DFT results

compound & symmetry & system & experimental value & functional & atomic volume [A^3/atom] \\
\hline
TaNbC2 & R-3m & +3.6% biaxial strain in the (0001) plane & - & PBEsol & 11 \\
Cd$_{2}$S$_{8}$SeTeZn$_{8}$ & Pm & +0.75% uniaxial strain along [100] & - & PBEsol & 21 \\
rock-salt PbTe & - & at 0.5 GPa & PbTe (Fm-3m) at ambient pressure: volume 29.18 Å³/atom (diffraction) & PET-OMAD-S (machine-learned potential) & 33 \\
CdHgSSe & P3m1 & - & - & r2SCAN+D3(BJ) & 27 \\
WTiO4 & I-4m2 & +3% biaxial strain in the (001) plane & - & rSCAN & 11 \\
MoSi2-type AlAu$_{2}$ & - & - & - & EAM (force field) & 17 \\
CN$_{2}$Ti$_{3}$ & P$\bar{3}$m1 & +1.5% biaxial strain in the (0001) plane & - & PBE & 10 \\
CN$_{2}$Nb$_{2}$W & P3m1 & +1.6% uniaxial strain along [0001] & - & SevenNet-0 (machine-learned potential) & 11 \\
SSe$_{2}$TeW$_{2}$ & P3m1 & P3m1 order with 5% unlike pairs & - & r2SCAN+D3(BJ) & 21 \\
CaPbTe2 & P4/mmm & +1.6% biaxial strain in the (001) plane & - & LDA & 32 \\
HfPtSi & F$\bar{4}$3m & - & HfPtSi (Pnma): volume 15.91 Å³/atom (diffraction) & PET-OMAD-S+D3(BJ) (machine-learned potential) & 18 \\
AlGa$_{3}$O$_{6}$ & Cm & +1.6% uniaxial strain along [010] & - & PET-MAD-S 1.6+D3(BJ) (machine-learned potential) & 10 \\
GaInO$_{3}$ & R3c & - & GaInO3 (P63/mmc): volume 11.42 Å³/atom (diffraction) & PBEsol & 11 \\
NbRu$_{2}$Si$_{2}$Zr & Pm & at 8 GPa & - & PBEsol & 15 \\
Nb$_{2}$ReWZr$_{2}$ & C2/m & - & - & PBE & 19 \\
Nb$_{2}$P$_{3}$Ta & P$\bar{6}$m2 & - & - & PBE & 16 \\